Simulation summary

TiSiO4 (space group I-4m2) was studied in PBEsol+U, where its mean atomic volume equals 10.1 Å3/atom. In experiments on AuLuGe (P63mc) at ambient pressure, the volume is 19.68 Å³/atom (diffraction). AuLuGe (space group P63mc) (at 12 GPa) was studied in r²SCAN, where its mean atomic volume equals 18.2 Å3/atom.